First-principles data

Compound, Space group, experimental value, Method, Calculated E_gap [eV]
VScMg2O6, No. 146, -, GW (G0W0@HSE06), 4.6
monoclinic Cu2SiS3, Cc, band gap 2.56 eV (powder), HSE12, 2.9